formula; space group; system; expt.; method; remark; result
CrGeTe3; -; sheet; -; HSEsol; -; largest local magnetic moment (spin contribution) 3.286 μ_B
ordered Ge0.75Si0.25O2; Immm; -; -; GGA-PBEsol; -; calculated VBM–CBM gap 2.26 eV
PtSb2; Pa-3; in the unit cell of PtBi2; -; GGA-PBEsol; -; "mean nearest-neighbour distance 2.787 Å; ⟨d_NN⟩ (Sb site, 4-fold coordination) 2.818 Å"
MoSTe; R3m; -; -; SevenNet-0+D3(BJ) (machine-learned potential); -; min. optical phonon freq. at Γ (imag. as negative) 109.0 cm⁻¹
WHfV2O8; Cmmm; non-spin-polarized; -; vdW-DF; doubtful: it includes the strain energy of another functional's geometry; energy relative to the ferromagnetically initialized configuration 380.3 meV per V atom
ordered Ge1.5Si1.5N4; R3; -; -; PET-OMAD-S (machine-learned potential); -; "elastic tensor component C44 101.2 GPa; Poisson's ratio (Voigt–Reuss–Hill average) 0.279; calculated Vickers hardness (empirical relation) 17.52 GPa; longitudinal wave speed c_L in a polycrystal 8.960 km s⁻¹; S-wave velocity of the polycrystalline material 4.964 km s⁻¹; elastic Debye temperature θ_D 753.5 K"
Ta2O5; C2/m; -; Ta2O5 (Pmmm): volume = 12.73 Å³/atom (diffraction); PBE+U; -; volume 18.4 A^3/atom
ordered Ge0.25Si0.75; Imm2; (010) biaxial strain, ε = +1%; -; LDA; -; calculated direct band gap 0.531 eV
AgCu4As3S4; Pm; under an applied pressure of 4 GPa; -; GGA-PBE; -; "a 5.176 Å; b-axis lattice constant 3.783 Å; unit-cell parameter c 11.43 Å; crystallographic density D_x 5.349 g/cc; mean nearest-neighbour distance 2.269 Å; minimum first-shell distance around S 2.204 Å"
Ge15Si; P3m1; -; -; GGA-PBE; -; volume 23.7 A^3/atom
Si; Pm-3m; -1% biaxial strain in the (111) plane; -; GFN1-xTB (tight binding); -; "DOS within ~0.2 eV of E_F 0.616 states/eV per atom; ⟨v_F⟩ 8.125 10⁵ m/s; E_strained − E_unstrained 2.220 meV per atom; mean in-plane normal stress in the tension-positive convention -2.076 GPa"
ordered Sb2Se0.5Te2.5; -; isolated sheet, isotropic in-plane strain of +2%; -; PBE0@PBE; -; ionization potential (IP) 5.61 eV